First-principles data

When SiO2 in Cc (+1.5% biaxial strain in the (001) plane, other dimensions held) is calculated with GGA-PBEsol, the calculated smallest direct gap is 5.557 eV. Experiment gives unstrained SiO2 (P42/mnm) an optical gap of 8.75 eV (single crystal, 290 K, optical absorption threshold). When C12H24P2Te2 in P-1 is calculated with vdW-DF-cx (remark: doubtful: it includes the strain energy of another functional's geometry), the energy of formation is -0.02 eV/atom. When the Cr-Al compound Cr2Al in P-3m1, No. 164 (moments aligned ↑↑↓) is calculated with LDA, the calculated band gap is 0.00 eV. When the beryllium cadmium telluride Be4CdTe5 in I-4m2, No. 119 is calculated with WC, the hole mass (harmonic mean over directions) is 0.315 m_e. We ran SG4 on the hafnium nitride Hf4N3 in C2/m, No. 12 and found that its density of states within about 0.2 eV of the Fermi level is 0.332 states/eV per atom. When ordered Sr0.5Ca0.5Y2O4 in F-43m, No. 216 (-0.8% (001) biaxial strain) is calculated with PET-MAD-S 1.6 (machine-learned potential), the volume is 16.2 Å³/atom. We ran GGA-PBEsol on TaV5Nb in P-1 (at 10 GPa) and found that its density of states within about 0.4 eV of the Fermi level is 1.406 states/eV per atom. When the strontium manganese nitride Sr3MnN3 in P6_3/m, No. 176 (spin polarisation off) is calculated with mBEEF, the density of states within about 0.4 eV of the Fermi level is 0.701 states/eV per atom. When C4H8N2O2Se in P-1, No. 2 is calculated with rVV10 (remark: doubtful), the mean electron mass is 3.47 m_e. We ran LDA+SOC on β-O in R-3m and found that its largest spin moment on one atom is 0.802 μB and its largest orbital moment on one atom, in size is 0.000 μB. When the Hf-Au-Mn compound HfAuMn in I4mm, No. 107 is calculated with PET-OMat-S (machine-learned potential) (remark: not the ground state), the volume is 17.4 Å³/atom. When the Zr-Co-Ag-Sn compound Zr4Co5Ag3Sn4 in P-43m, No. 215 is calculated with GGA-PBEsol, the bulk modulus is 152 GPa. We ran vdW-DF-cx on Ir12Co2Ni in I4/m and found that its density of states within about 0.4 eV of the Fermi level is 1.155 states/eV per atom, its spin polarisation near the Fermi level is -0.82 % and its largest spin moment on one atom is 0.823 μB. We ran r²SCAN on Y2Ni4AlGe3 in P-4m2 (+3% uniaxial strain along [100]) and found that its lattice constant c is 9.681 Å, its density is 6.847 g/cm³, its mean distance to the nearest neighbour is 2.495 Å, its shortest distance from Y to its first shell of neighbours is 3.083 Å, its longest distance from Y to its first shell of neighbours is 3.220 Å and its mean transverse strain is -0.844 %. We ran PET-OMat-S (machine-learned potential) on Br4I2Na2Nb in I4/mmm, No. 139 and found that its energy of formation is -1.09 eV/atom. When RbFeSe2 in C2/c is calculated with GGA-PBEsol, the volume is 27.7 Å³/atom. When AlHf2NbO8 in I-4m2 is calculated with AM05, the hole mass (harmonic mean over directions) is 2.100 m_e. We ran r²SCAN on AgAlO8Se2 in C2/m, No. 12 and found that its mean electron mass is 0.46 m_e. When the lead cadmium selenide Pb3Cd2Se5 in R-3m, No. 166 is calculated with GGA-PBEsol, the volume is 25.8 Å³/atom. We ran LDA on Hf2VWC4 in C2/m (remark: doubtful: it includes the strain energy of another functional's geometry) and found that its energy of formation is -0.61 eV/atom. We ran AFQMC on the barium selenide Ba2Se3 in P-1, No. 2 and found that its cohesive energy is 4.139 eV/atom. When GaBNSb in P3m1 is calculated with r²SCAN+rVV10, the energy of formation is 0.12 eV/atom. We ran OFR2 on the silver indium antimonide Ag6InSb in I4/mmm, No. 139 and found that its energy of formation is 0.03 eV/atom. When HfZrS2Se2 in Pm is calculated with r²SCAN+rVV10, the energy relative to the Cm order is 0.016 meV/atom.